Compound & Symmetry & Method & Remark & V/N [A^3/atom] & measured \\
\hline
CrPtTe$_{2}$ & P$\bar{3}$m1, #164 & PET-OMat-S (machine-learned potential) & - & 21.9 & - \\
Al$_{2}$Sn & P6$_{2}$22, #180 & PET-OMAD-S (machine-learned potential) & - & 20.0 & - \\
HfW2TiO8 & P2/m & PBEsol & - & 11.3 & - \\
ordered Ba$_{0.5}$Sr$_{0.5}$HfO$_{3}$ & P4/mmm, #123 & PBEsol & - & 14.1 & - \\
ilmenite-type NaNbO3 & R-3 & PBEsol & - & 12.8 & volume 12.83 Å³/atom (diffraction) \\
CuIn$_{4}$Li & I422, #97 & PBE & - & 21.1 & - \\
α-BeCl2 & Ibam & PBEsol+D3 & - & 20.6 & volume 22.58 Å³/atom (diffraction) \\
AsO$_{6}$PbSb & P312, #149 & MACE-MPA-0 (machine-learned potential) & - & 14.3 & - \\
W3Mo2 & Fmmm & PBEsol & - & 15.6 & - \\
ordered TiNCl0.75Br0.25 & #42 & vdW-DF2 & - & 18.4 & - \\
InN$_{3}$Sc$_{2}$ & Immm, #71 & PBE & - & 12.0 & - \\
Ga$_{2}$NP & P3m1, #156 & SevenNet-l3i5 (machine-learned potential) & - & 16.3 & - \\
O$_{3}$PbS & Pnma, #62 & SevenNet-l3i5 (machine-learned potential) & - & 15.5 & O3PbS (P21/m): volume 14.77 Å³/atom (diffraction) \\
Si$_{2}$Sn & Cm, #8 & PET-OMAD-S (machine-learned potential) & - & 24.3 & - \\
CrVO4-type O$_{4}$PV & - & PBE & not the ground state & 11.2 & volume 10.65 Å³/atom (diffraction) \\
Fe2TeSO8F2 & C2 & PBEsol & not the ground state & 12.9 & - \\
matlockite-type BrFSr & P4/nmm, #129 & PBE & - & 22.9 & - \\
CoGe$_{3}$Pd$_{2}$Ti$_{3}$ & Amm2, #38 & SevenNet-0 (machine-learned potential) & - & 15.2 & - \\
Co$_{3}$V & I4/mmm, #139 & PBEsol & - & 10.7 & Co3V (P6/mmm): volume 11.21 Å³/atom (diffraction) \\
As$_{2}$Br$_{6}$In$_{3}$Y & Fmmm, #69 & MACE-MPA-0 (machine-learned potential) & - & 31.4 & - \\
Nb3Co5Ni3 & Cm & MACE-MPA-0 (machine-learned potential) & - & 12.6 & - \\
GeO$_{2}$ & P6$_{3}$/mmc, #194 & LDA & - & 20.4 & GeO2 (P42/mnm): volume 9.21 Å³/atom (diffraction) \\
TiTa6 & R-3 & PET-OMAD-S (machine-learned potential) & - & 17.5 & - \\
ordered AlSb$_{0.25}$As$_{0.75}$ & P$\bar{4}$3m, #215 & PBE+D3(BJ) & - & 24.6 & - \\
LaScGe2Si2 & P2 & PBE & - & 21.0 & - \\
AlGa$_{2}$O$_{6}$Sc & R3, #146 & MACE-MPA-0 (machine-learned potential) & - & 10.1 & - \\
1T-HfS$_{2}$ & - & PET-OMat-S+D3(BJ) (machine-learned potential) & - & 21.5 & - \\
Sb$_{2}$Te$_{3}$ & C2/m, #12 & LDA & - & 31.9 & Sb2Te3 (R-3m): volume 31.97 Å³/atom (302 K, diffraction) \\
NaLi3H4 & Pm-3m & PBE & - & 9.8 & - \\
ordered Ga$_{0.5}$Al$_{0.5}$As$_{0.5}$Sb$_{0.5}$ & Pmm2, #25 & r²SCAN & - & 25.9 & - \\
MoSi$_{6}$W$_{2}$ & Fmmm, #69 & PET-OMAD-S (machine-learned potential) & - & 13.3 & - \\
Cu3Au-type Au$_{3}$Pd & - & PBEsol & - & 16.6 & - \\